lanthanum diantimonide (space group #64), +1.2% (001) biaxial strain | PBEsol | volume per atom 30 A^3/atom
Mg$_4$ZnCdO$_6$ (space group #6), +1% (001) biaxial strain | PBEsol | volume per atom 10 A^3/atom
La2TiScO6 (space group P4/mmm) | PBE | volume per atom 13 A^3/atom
WMo2ReS8 (space group Pmm2) | rev-vdW-DF2 | volume per atom 18 A^3/atom
Ca$_5$As$_3$H (space group #193), +2% (0001) biaxial strain | PBE | volume per atom 24 A^3/atom
V2O5 (space group I4/mmm) | MACE-MPA-0 (machine-learned potential) | volume per atom 16 A^3/atom [expt.: V2O5 (Pmmn): volume = 12.91 Å³/atom (diffraction)]
LuCoF$_6$ (space group #132) | PBE+U | volume per atom 12 A^3/atom
AlYO$_3$ (space group #156) | PBE+D3(BJ) | volume per atom 12 A^3/atom [expt.: AlYO3 (P63/mmc): volume = 12.34 Å³/atom (diffraction)]
IrPt2Ni2Si4 (space group P3m1) | PBE | volume per atom 15 A^3/atom
HfTi$_2$VO$_8$ (space group #65) | PBEsol | volume per atom 11 A^3/atom
W$_6$Mo (space group #148) | GFN1-xTB (tight binding) | volume per atom 17 A^3/atom
fcc palladium | PBE | volume per atom 15 A^3/atom [expt.: volume = 14.71 Å³/atom (diffraction)]